DFT results

According to DFT-r2SCAN, Hf2Pt3In2 [I4/mmm] has an E_form of -0.79 eV/atom.

At the vdW-DF-cx level, SrIF [R-3m] shows a volume per atom of 29.0 A^3/atom.

According to DFT-r2SCAN, ScInO3 [Ibca] has an incompressibility of 174 GPa.

At the DFT-r2SCAN level, Sr7Si21N32 [Pm] shows an E_form of -1.34 eV/atom.

At the DFT-r2SCAN level, BeZnSi2As4 [P2221] shows an incompressibility of 80 GPa.

At the r2SCAN+rVV10 level, In11GaGe6Te36 [P1] (spin-paired calculation) shows a volume per atom of 37.5 A^3/atom.

At the DFT-r2SCAN level, WGa4 [Im-3m] shows a calculated band-gap energy of 0.00 eV.

According to DFT-r2SCAN, YCu4P2 [R-3m] has a density of 6.73 g/cm³, an E_coh of 4.34 eV/atom and a density of states at the Fermi energy of 0.146 per eV per atom.

At the DFT-r2SCAN level, the (100) surface of Y5Pt2In4 [Pbam] shows a γ_surf of 1.19 J/m^2.

According to DFT-r2SCAN, CoAl6 [Cmcm] has an E_form of -0.16 eV/atom.

At the DFT-HSE06 level, GaSnTaO6 [P42nm] shows a calculated direct band gap of 3.95 eV, a density of 7.66 g/cm³ and an E_compound − E_competing phases of 36 meV atom⁻¹.

At the DFT-r2SCAN level, the (001) surface of Nb3Cu2Tl2 [P2/m] shows a H adsorption energy (r2SCAN) of 0.63 eV.

At the DFT-r2SCAN level, B20 rhenium monosilicide shows a mean energy for a set of vacant lattice sites of 1.51 eV.

At the DFT-r2SCAN level, Y2Ta2O5N2 [I41/amd] shows a volume per atom of 12.6 A^3/atom.

According to DFT-r2SCAN, the (121) surface of CaGaAlO4 [Imma] has a γ_surf of 0.99 J/m^2.

At the DFT-HSE06 level, CsLiUSe3 [Cmcm] shows a calculated direct band gap of 2.59 eV.

At the DFT-r2SCAN level, BeAl2Si2O8 [I41/acd] shows a net magnetic moment μ of 0.00 μB/atom.

At the DFT-HSE06 level, ferric oxide [Pnnm] shows a volume per atom of 16.0 A^3/atom. In the lab, Fe2O3 (R-3c) shows a volume of 10.06 Å³/atom (diffraction).

At the RPBE level, the (010) surface of Lu3Y3NiCuGe4 [P2/c] shows an energy of nitrogen adsorption with the revised Perdew–Burke–Ernzerhof (RPBE) functional of -0.94 eV.

At the DFT-HSE06 level, wurtzite-derived Zn3MoN4 shows a calculated band-gap energy of 3.29 eV.

According to r2SCAN+rVV10, the (311) surface plane of TlInCl2 [Fm-3m] has a γ_surf of 0.28 J/m^2.

At the r2SCAN+rVV10 level, GaCr8Te16 [P-3m1] shows an energy barrier for interlayer sliding of 5.35 meV/Å² and a sliding energy barrier (higher value if there are two interlayer gaps) of 5.35 meV/Å².

According to r2SCAN+rVV10, Bi2CdO4 [R-3m] has a density of 7.92 g/cm³, an E_compound − E_competing phases of 168 meV atom⁻¹ and an E_coh of 3.71 eV/atom.

At the r2SCAN+rVV10 level, Hg3Te2Se [P42/mmc] shows a net magnetic moment μ of 0.00 μB/atom.

At the r2SCANh level, Ca16La7Sb8AsO48 [P1] (remark: without LO-TO splitting) shows a highest phonon wavenumber at q = 0 (without LO–TO splitting) of 738 cm^-1.

At the DFT-r2SCAN level, Ti2CoAl3 [Pmm2] shows a shear modulus of 90 GPa and a Young modulus of 217 GPa.

According to DFT-PBEsol, Ni2CuSi [I4/mmm] has a shear modulus of 64 GPa and a Young modulus of 174 GPa.

According to DFT-r2SCAN, Sc2Zr2GeSi2Se [Cmcm] has an incompressibility of 112 GPa.

According to DFT-r2SCAN, the (100) surface of Zn8(NH2)3(OH)2F11 [P1] has a γ_surf of 0.36 J/m^2.

At the DFT-r2SCAN level, the (110) surface plane of Rb2BeZnP2 [Pmma] shows a γ_surf of 0.43 J/m^2.

According to DFT-r2SCAN, Ta3SbSe6 [P6322] has a shear modulus of 41 GPa and a Young modulus of 101 GPa.

According to DFT-r2SCAN, the (101) surface plane of TiNi14Al [P4/mmm] (remark: on the TiNi7 side of (101), N next to Ni and Ti, H to Ni) has an E_ads(dissociated NH3, adjacent fragments, r2SCAN) of -1.69 eV.